DFT results

HSE06 run on BaGeF₆ (R3̄m), (0001) in-plane biaxial strain of +0.8% finished: computed band-gap energy = 7.92 eV
MACE-MPA-0 (machine-learned potential) run on RuCo3Si8 (Cmmm), -0.75% biaxial strain in the (001) plane finished: cell volume per atom = 13.4 Å3/atom
PBEsol run on KSbO3 (Pm-3m), at 2 GPa finished: density of states at the Fermi level = 0.111 states/eV per atom, GH = 119.9 GPa, E_VRH = 285.2 GPa, isotropic Poisson ratio (VRH) = 0.189, longitudinal acoustic velocity (polycrystalline average) = 7.491 km s⁻¹, aggregate shear-wave velocity VS = 4.638 km s⁻¹
PBE run on NbRe₂ (I4/mmm) finished: cell volume per atom = 15.9 Å3/atom
r2SCAN run on VFe2Al (Fm-3m) (remark: without LO-TO splitting) finished: highest optical phonon frequency at Γ = 394 1/cm
PBE run on La₂TaNbN₄ (P6̄m2) finished: DOS near EF (about ±0.2 eV) = 0.147 states/eV per atom
PBE0@PBE run on rutile SnO₂ (P4₂/mnm), -3% uniaxial strain parallel to [001] finished: computed band-gap energy = 3.65 eV [experimental value: SnO2 (P42/mnm): band gap = 3.5 eV (n-type electrode)]
PBE run on EuOs₄Sb₁₂ (Im3̄), +3% axial strain along [111] at fixed cross-section finished: avg. NN distance rNN = 2.723 Å, shortest Sb–X distance (X in the first shell) = 2.670 Å, distance from Sb to its farthest first-shell neighbor = 3.070 Å
PBE run on Pt₂SSe₂Te (Pm), (100) in-plane biaxial strain of -3.6% finished: DOS near EF (about ±0.2 eV) = 0.243 states/eV per atom
PBE run on Ge₃N₂P₂ (Pm), (001) in-plane biaxial strain of +1% finished: cell volume per atom = 16.6 Å3/atom
PBE run on CaPbSn₂O₆ (Amm2) finished: CBM effective mass = 0.25 m_0
PBEsol run on CsCl-type MgTl finished: formation energy per atom = -0.10 eV/atom [experimental value: formation enthalpy = -12 kcal/mol (298 K)]
HSE06@PBE run on Al3Se2S (Cm) finished: computed band-gap energy = 1.91 eV
LAK run on PbHfO₃ (Pm3̄m), in the unit cell of PbTiO₃ finished: CBM effective mass = 0.28 m_0
PBE run on willemite-II Si₃N₄, (111) in-plane biaxial strain of -3% finished: softest optical mode frequency at q = 0 (negative if unstable) = 267.5 1/cm, ε∞ (isotropic average) = 4.652 [experimental value: unstrained Si3N4 (amorphous): electronic permittivity = 3.8]
rVV10 run on ε-MoO₃ finished: softest optical mode frequency at q = 0 (negative if unstable) = 91.94 1/cm
WC run on PbGeO₂, sheet finished: CBM effective mass = 0.70 m_0
PET-OMat-S+D3(BJ) (machine-learned potential) run on ordered Mg₀.₅Zn₀.₅Se (P3m1) finished: stiffness matrix element C44 = 15.85 GPa, isotropic Poisson ratio (VRH) = 0.344, longitudinal acoustic velocity (polycrystalline average) = 4.372 km s⁻¹, aggregate shear-wave velocity VS = 2.132 km s⁻¹, Debye temperature ΘD from the average sound velocity = 246.3 K
PBE run on CdGa₂O₄ spinel finished: crystal density = 6.291 g/cc, avg. NN distance rNN = 2.057 Å, lattice parameter a = 8.737 Å, average of the 4 shortest interatomic distances from the Cd site = 2.163 Å [experimental value: density = 6.62 g/cm³ (spinel, X-ray density), a = 8.57 Å (spinel)]
PBE run on MgZn₅S₆ (P3m1) (remark: doubtful: it includes the strain energy of another functional's geometry) finished: formation energy per atom = -0.90 eV/atom
PET-OMat-S (machine-learned potential) run on La₂Co₃ (Cmce), (001) in-plane biaxial strain of +1% finished: cell volume per atom = 19.1 Å3/atom [experimental value: unstrained La2Co3 (Cmce): volume = 19.59 Å³/atom (diffraction)]
SCAN run on SrCaZr₂O₆ (P4/mmm) finished: formation energy per atom = -3.56 eV/atom
TPSS run on ordered Mg₀.₅Zn₀.₅S (P4̄m2) finished: computed band-gap energy = 2.80 eV
PET-MAD-S 1.6 (machine-learned potential) run on B2 CoAl, (110) in-plane biaxial strain of +0.5% finished: elastic strain energy = 0.650 meV per atom, mean biaxial stress (tension positive) = 1.885 GPa
rVV10 run on Bi8Se9 (R-3m) finished: computed band-gap energy = 0.00 eV
r2SCAN run on cubic InP (F4̄3m) finished: compression modulus = 67 GPa [experimental value: bulk modulus = 71 GPa (from measured elastic constants)]
PBEsol run on HfTiNbN₃ (Imm2) finished: formation energy per atom = -1.72 eV/atom
PBEsol run on ordered PbSe₀.₅Te₀.₅ (P4/mmm), under 1.5 GPa finished: cell volume per atom = 30.1 Å3/atom
PBEsol run on InScZnO4 (R3m), -1.6% biaxial strain in the (11-20) plane finished: lattice parameter a = 3.375 Å, c = 26.00 Å, crystal density = 5.527 g/cc, avg. NN distance rNN = 2.014 Å, shortest O–X distance (X in the first shell) = 1.955 Å, distance from O to its farthest first-shell neighbor = 2.242 Å
PBEsol run on Ru₂B₃ (P6₃/mmc), (0001) in-plane biaxial strain of -0.5% (remark: without LO-TO splitting) finished: highest optical phonon frequency at Γ = 732 1/cm
PET-MAD-S 1.6 (machine-learned potential) run on NbAg₇ (Im3̄m) finished: cell volume per atom = 17.6 Å3/atom
PBEsol+D3(BJ) run on cubic antiperovskite Ca₃AuN finished: cell volume per atom = 20.8 Å3/atom [experimental value: volume = 22.42 Å³/atom (diffraction)]